First-principles data

With mBJ, we obtain for Mg2WGeO6 [R3] a computed smallest direct gap of 2.193 eV.
With revTPSS, we obtain for ordered CdS0.6Se0.4 [R3m, rhombohedral] a computed smallest direct gap of 0.897 eV.
Calculations on Sc3AlO6 [R3] with DFT-HSE06 yield a computed smallest direct gap of 6.336 eV.
Calculations on ordered Hf0.75Zr0.25O2 [Cmmm, orthorhombic] with HSE06@PBE yield a computed smallest direct gap of 5.383 eV.
Calculations on InAlPAs [Pmm2] (+3% biaxial strain in the (001) plane) with DFT-PBE yield a computed smallest direct gap of 0.821 eV.
With GW (G0W0 from PBE), we obtain for HgBr2 [P4_2/nmc, tetragonal] a computed smallest direct gap of 2.381 eV. In experiments on HgBr2 (Cmc21), the band gap is 3.6 eV (diffuse reflectance).
With HSE06@PBE, we obtain for ordered AgCl0.25I0.75 [P3m1, trigonal] (+4.5% shear strain between [1-100] and [0001]) a computed smallest direct gap of 2.021 eV.
Calculations on a sheet of ordered Sb2S1.5Se0.5Te (+1% uniaxial strain along a shortest lattice vector) with DFT-PBEsol yield a computed smallest direct gap of 0.940 eV.
With HSE03, we obtain for ordered SnS0.5Se0.5 [Amm2, orthorhombic] (remark: doubtful: the k-points may have missed a band edge, or a crossing of bands) a computed smallest direct gap of 0.905 eV.
Calculations on fluorite-type SrF2 (-1.2% biaxial strain in the (110) plane) with HSE06@PBE yield a computed smallest direct gap of 9.226 eV.
Calculations on 3C-SiC [F-43m, cubic] with GW (G0W0 from PBE) yield a computed smallest direct gap of 5.591 eV. In the lab, it shows a smallest direct gap of 6.0 eV (3C, 298 K).
Calculations on Sr2PbO4 [Pbam, orthorhombic] with DFT-PBEsol yield a computed smallest direct gap of 1.644 eV. Experimentally, it has a band gap of 1.75 eV (orthorhombic Pbam, powder, 300 K, UV-Vis diffuse reflectance).